Computed values

[GAM] Cu2HgSiSe2S2 [Fmm2]: volume per atom = 22.8 A^3/atom
[r2SCAN meta-GGA] AlB2N3 [P63mc], under 8 GPa: lowest Γ-point phonon frequency excluding acoustic modes (imaginary reported as negative) = 125.9 cm-1, average κ_L at 300 K = 119.8 W/m-K, in-plane (⊥ c) lattice thermal conductivity at 300 K = 141.2 W/m-K, lattice thermal conductivity κ_L along c at 300 K = 76.97 W/m-K, lattice thermal conductivity (κ_xx + κ_yy + κ_zz)/3 at 300 K with one isotope per element = 128.0 W/m-K
[HSE06 hybrid DFT] InAg2BS4 [I-4]: calculated energy gap = 2.15 eV
[DFT (PBEsol)] Mg3CdS2Te2 [Pm], -0.75% (001) biaxial strain: volume per atom = 27.7 A^3/atom
[r2SCAN meta-GGA] InCoMn2 [F-43m] (remark: not the ground state): N(E) within ~0.2 eV of E_F = 0.792 states/eV per atom, average Fermi velocity = 3.140 10⁵ m/s, spin polarisation in the vicinity of the Fermi level = -50.63 %, maximum local spin moment = 3.809 Bohr magnetons
[HSEsol] CdCa4Ba [P4/mmm], -1.5% (001) biaxial strain (remark: without LO-TO splitting): highest phonon wavenumber at q = 0 (without LO–TO splitting) = 162 cm-1
[DFT (PBEsol)] Ti2CaO4 [Cmcm]: formation energy = -3.07 eV per atom
[DFT (PBEsol)] ScLa3Se4O4 [C2] (remark: doubtful): hole effective mass m_h* harmonically averaged over directions = 0.418 m0
[r2SCAN meta-GGA] AlGaInAs3 [Cm]: CBM effective mass = 0.07 m0
[SOGGA11] Zn4Zr4Cd3Mg [I4mm]: volume per atom = 20.6 A^3/atom
[r2SCAN meta-GGA] WNbC2 [P31m]: ρ_ab (phonon-limited, 300 K) = 43.73 uOhm cm, phonon-limited resistivity along the c axis at 300 K = 87.70 uOhm cm, electron-phonon interaction constant lambda = 0.648, electronic mean free path at T = 300 K = 3.823 nm
[r²SCAN+D3(BJ)] Al3RhS6 [R-3]: formation energy = -1.10 eV per atom
[HSE06 hybrid DFT] Pd2CaGe2 [I4/mmm]: calculated energy gap = 0.00 eV; vs measured: band gap 0 eV (a metal, no gap)
[r2SCAN meta-GGA] Mg2B [P-3m1]: incompressibility = 68 GPa
[r²SCAN+D3(BJ)] HfSi5C6 [R3]: one-third of the trace of the high-frequency dielectric tensor = 7.869, polarization-averaged long-wavelength refractive index = 2.805, birefringence (n_e − n_o) = 0.083
[PET-OMAD-S (machine-learned potential)] TlCaSbBr3Cl3 [P1]: incompressibility = 15 GPa
[r2SCAN meta-GGA] MgZn2Rh4Ti [P4/mmm], lattice parameters set to TiRh4Zn2Al values: ρ_ab (phonon-limited, 300 K) = 8.533 uOhm cm, phonon-limited resistivity along the c axis at 300 K = 8.530 uOhm cm, electron-phonon interaction constant lambda = 0.186, electronic mean free path at T = 300 K = 16.18 nm
[HISS+SOC] L12 Pt3Sn [Pm-3m], +1% biaxial strain in the (111) plane: volume per atom = 16.1 A^3/atom; vs measured: unstrained Pt3Sn (Pm-3m): volume 16.00 Å³/atom (diffraction)
[DFT-LDA] MnCu2SiSe4 [I-42m], +1.6% (001) biaxial strain: net spin moment = 0.62 Bohr magnetons per atom
[HSE06 hybrid DFT] Sn2MgO3 [Pmm2], lattice parameters set to MgZn2O3 values: calculated energy gap = 0.00 eV
[HSE06 hybrid DFT] double perovskite NbLa2LiO6: d_min(Li–first shell) = 2.154 Å, maximum first-shell Li–neighbour separation r_max = 2.209 Å
[r2SCAN meta-GGA] IrHfGe [P-6m2]: formation energy = -0.82 eV per atom
[rev-vdW-DF2] PbGeS2 [Amm2]: volume per atom = 22.8 A^3/atom
[r2SCAN meta-GGA] ZnAgCd2 [P4mm]: N(E) within ~0.2 eV of E_F = 0.274 states/eV per atom, average Fermi velocity = 11.50 10⁵ m/s, direction-averaged Drude plasma frequency = 8.685 eV, in-plane Drude plasma frequency = 8.668 eV, intraband plasma energy for polarisation parallel to the c axis = 8.718 eV, orientationally averaged ρλ figure of merit = 9.830 10⁻¹⁶ Ω m²